Computed values

We ran DFT-r2SCAN on vanadium(III) nitride (P6₃/mmc) (initially NiAs-type) and found that its electronic DOS in a window of about ±0.2 eV centered on the Fermi energy is 0.479 states/eV per atom and its Fermi velocity averaged over the Fermi surface is 2.741 10⁵ m/s.
We ran CHGNet 0.3.0 (machine-learned potential) on Pb₂ZrHfO₆ (Pmm2) (uniaxial [001] strain of +0.8%) and found that its volume is 15.0 A^3/atom.
When Cd₃F₂Br₂Cl₂ (Fmmm) (uniaxial [001] strain of -0.5%) is calculated with DFT-PBE, the electron effective mass m* is 0.30 m_e.
When LaIn₂N₃ (P3̄m1) is calculated with DFT-PBEsol (remark: doubtful), the ⟨ε∞⟩ is 11.00.
When CuIn (P6̄m2) is calculated with DFT-PBEsol, the volume is 17.1 A^3/atom.
We ran DFT-PBEsol on MgHf₂O₅ (Cmcm) and found that its volume is 13.1 A^3/atom.
When MoSSe (P6̄m2) is calculated with DFT (LDA), the theoretical electronic band gap is 0.70 eV. When MoSSe (Janus 1H monolayer, P3m1) is measured, the optical gap is 1.75 eV (monolayer, 77 K, photoluminescence).
When YRu2P2 (I4/mmm) (-1% uniaxial strain along [001]) is calculated with DFT-PBEsol, the electronic DOS in a window of about ±0.2 eV centered on the Fermi energy is 0.364 states/eV per atom, the E_strained − E_unstrained is 1.153 meV atom⁻¹ and the uniaxial stress σ (positive in tension) is -2.441 GPa.
When TaWSSe₃ (P3m1) is calculated with PBE+D3(BJ), the C33 is 68.64 GPa and the C44 is 15.30 GPa.
We ran Buckingham (force field) on titanium(IV) oxide (anatase) (uniaxial [001] strain of -1.5%) and found that its volume is 11.2 A^3/atom. Measurements on unstrained TiO2 (I41/amd) find a volume of 11.36 Å³/atom (diffraction).
We ran DFT-PBEsol on In₂GeSiO₇ (Cm) ((001)-plane biaxial strain: +3.6%, cell clamped out of plane) and found that its E_strained − E_unstrained is 27.42 meV atom⁻¹ and its direction-averaged in-plane stress σip (positive for tension) is 9.707 GPa.
We ran DFT-PBEsol on ScLuAl₂O₆ (P3̄m1) (at 5 GPa) and found that its volume is 10.5 A^3/atom.